B20 RhSi (P213) by GGA-PBE → V/N 13 Å³/atom [experimental value: RhSi (P21/c): volume = 13.04 Å³/atom (diffraction)]
CuMnS2 (Pna2_1) by GGA-PBE → net spin moment 1.0 Bohr magnetons per atom
beta-K2AgF4, bands: r2scan by constrained RPA (on r²SCAN's bands without spin) → partially screened Coulomb interaction U of the frontier d bands (cRPA) 5.0 eV, U/W (cRPA, frontier d bands) 36.89, interionic electron-transfer cost normalised to the hopping-induced spread of the orbitals 46.73
Cs4SiTe4 (I-42m) by GGA-PBE → crystal density 2.84 g/cm^3, formation energy ΔEcp relative to the most competing phases 55 meV atom⁻¹, cohesive energy of the solid 2.73 eV per atom
TiNb (P2_1/m) by r²SCAN → net spin moment 0.0 Bohr magnetons per atom
K2BeP2 (Cmc2_1) by HSE06 → calculated band gap 2.1 eV
LiCo4O8 (F-43m) by r²SCAN → V/N 10 Å³/atom
Eu3GeS4Br2 (P31m) by r²SCAN+rVV10 → formation energy -1.7 eV per atom
LiBS2 (I-42d) by GGA-PBE → bulk modulus B0 70 GPa
Th5Si2C (C2/c) by r²SCAN → formation energy -0.5 eV per atom
LiMgP (R-3m) by LAK → V/N 18 Å³/atom
Cu3ScS3 (P-31c) by r²SCAN → net spin moment 0.0 Bohr magnetons per atom